Calculations on trigonal Al4GaBP6 in P3m1, no. 156 with HSE06 yield a formation energy from the elements of -0.50 eV/atom. Calculations on orthorhombic CSi5 in C222, no. 21 (+3% biaxial strain in the (010) plane) with HSE06 yield a calculated minimum direct band gap of 0.570 eV. With MACE-MPA-0 (machine-learned potential), we obtain for L12 Pd3Cr (+1.6% biaxial strain in the (001) plane, other dimensions held) a strain energy Es of 7.693 meV atom⁻¹ and a mean biaxial stress (tension positive) of 4.860 GPa. With evGW0@r2SCAN, we obtain for tetragonal thallium manganese tin telluride Tl2MnSnTe4 in I-42m, no. 121 a calculated VBM–CBM gap of 1.13 eV. Calculations on CaSnO3 in R-3 (+1.5% shear strain between [0001] and [1-100]) with r2SCAN (remark: doubtful) yield a directionally averaged hole effective mass (harmonic mean) of 2.225 m0. Calculations on tetragonal manganese copper antimonide MnCu5Sb in P4/mmm, no. 123 with SevenNet-l3i5 (machine-learned potential) yield a lowest optical-branch frequency at the BZ center (negative for an imaginary mode) of 72.40 1/cm. Calculations on orthorhombic SnPb3Se3Te in Amm2, no. 38 (-2% biaxial strain in the (001) plane) with PBEsol yield a reflectivity R(λ = 589 nm) of 64.92 %, a refractive index at 589 nm of 5.500, an Im(ñ) at 589 nm of 4.523, a refractive index at 193 nm of 1.317 and an Im(ñ) at 193 nm of 1.473. With HSE06+BSE, we obtain for SrLa2PbO6 in R-3 (remark: doubtful) a binding energy of the first direct exciton of 1.006 eV, an optical gap (lowest bright exciton) of 3.908 eV and a refractive index n at 589 nm with electron-hole interaction of 2.095. With MACE-MPA-0 (machine-learned potential), we obtain for orthorhombic Ti-Ta-Mo compound TiTaMo5 in Fmm2, no. 42 a lowest optical-branch frequency at the BZ center (negative for an imaginary mode) of 50.63 1/cm. Calculations on monoclinic ordered Mg0.25Hg0.25Zn0.375Cd0.125S in Pm, no. 6 with PBEsol yield an atomic volume of 22.2 Å^3/atom. Calculations on monoclinic ordered Hg0.5Zn0.5SnSb2 in C2, no. 5 with MACE-MPA-0 (machine-learned potential) yield an atomic volume of 34.1 Å^3/atom. With r2SCAN, we obtain for tetragonal Co-Pt-Cu compound CoPt2Cu in P4/mmm, no. 123 a total magnetic moment per atom of 0.65 μB per atom. With PET-OMat-S (machine-learned potential), we obtain for Ba2MgAgAl4 in C2/m an atomic volume of 28.7 Å^3/atom. Calculations on trigonal HfWS2Te2 in P-3m1, no. 164 (-1% biaxial strain in the (0001) plane) with r2SCAN+D3(BJ) yield a near-Fermi-level density of states (DOS, window half-width ≈ 0.4 eV) of 0.425 states/eV per atom and a mean biaxial stress (tension positive) of -2.012 GPa. Calculations on C8H6Te2 in P21/c with HSE06+D3 yield an a of 9.699 Å, a b of 5.996 Å, a lattice parameter c of 8.295 Å, a mass density of 2.638 g/cm3, a mean nearest-neighbor separation of 1.240 Å and an interaxial angle β in the conventional cell of 111.2 °. With PET-OMat-S (machine-learned potential), we obtain for Rh3In4 in R-3m a Hill-averaged shear modulus GH of 48.29 GPa, an aggregate Young's modulus Y (VRH) of 127.4 GPa, a C11 of 186.1 GPa, a C12 of 89.80 GPa, a C13 of 80.13 GPa and a C33 of 182.5 GPa. Calculations on rhombohedral ordered Sn1.5Si0.5C3 in R3m, no. 160 with vdW-DF yield a near-Fermi-level density of states (DOS, window half-width ≈ 0.2 eV) of 0.193 states/eV per atom. As measured, unstrained TiTe2 (P-3m1) has a band gap of 0 eV (metallic, no gap). Calculations on TiTe2 in P63mc (on the lattice of ZrTe2) with HSE06+D3(BJ) yield a calculated VBM–CBM gap of 0.00 eV. Calculations on orthorhombic ordered InAs0.25Sb0.75 in Amm2, no. 38 with r2SCAN yield an energy difference ΔE with respect to the Pmm2 ordered configuration of 6.236 meV atom⁻¹. With LDA, we obtain for orthorhombic HgAu2SiS2Se2 in Fmm2, no. 42 a formation energy from the elements of -0.19 eV/atom. With r2SCAN, we obtain for Mg3Ga2O6 in R3m a me* of 0.31 m0. With PBEsol, we obtain for orthorhombic BiNO2F6 in Cmmm, no. 65 (remark: doubtful: it includes the strain energy of another functional's geometry) a formation energy from the elements of -1.38 eV/atom. With r2SCAN+SOC, we obtain for tetragonal Sc5P4S in I4/mmm, no. 139 (remark: doubtful: it includes the strain energy of another functional's geometry) a formation energy from the elements of -1.84 eV/atom. Calculations on monoclinic C6H4ClNO in P21, no. 4 (at 1.5 GPa) with r2SCAN+D3(BJ) yield an atomic volume of 10.1 Å^3/atom. With PBEsol, we obtain for orthorhombic nickel platinum germanide NiPtGe4 in P21212, no. 18 a B0 of 126 GPa. Calculations on Ca2SnBiO6 in R3 with r2SCAN yield a reflectivity R(λ = 589 nm) of 20.30 %, a refractive index at 589 nm of 2.535, an Im(ñ) at 589 nm of 0.477, a refractive index at 193 nm of 1.808 and an Im(ñ) at 193 nm of 0.556. Calculations on orthorhombic Mg-Ni-Al compound Mg2Ni2Al in Immm, no. 71 with EAM (force field) (remark: doubtful: it relaxed to a cell whose proportions differ from the given one's by over 8%) yield an atomic volume of 17.7 Å^3/atom. Calculations on orthorhombic NaSbO3 in Cmcm, no. 63 (-1% uniaxial strain along [010]) with optB88-vdW yield a me* of 0.45 m0. With PBEsol, we obtain for Fe2CoCuB4 in Imm2 (-1.6% uniaxial strain along [100]) a total magnetic moment per atom of 0.18 μB per atom. Calculations on trigonal sodium copper cadmium sulfide NaCuCdS2 in P3m1, no. 156 with HSE06 yield an a of 3.994 Å, a lattice parameter c of 7.372 Å, a mass density of 4.289 g/cm3, a mean nearest-neighbor separation of 2.528 Å, a smallest first-neighbour distance of cadmium of 2.542 Å and a maximum first-shell bond length around cadmium of 2.563 Å. With HSE06, we obtain for orthorhombic chromium platinum boride Cr2PtB2 in Immm, no. 71 (remark: not the ground state; doubtful: it includes the strain energy of another functional's geometry) a formation energy from the elements of 0.19 eV/atom. With PET-OMat-S (machine-learned potential), we obtain for MoCoGaC in P63mc (remark: without LO-TO splitting) a top zone-centre optical mode of 593 1/cm.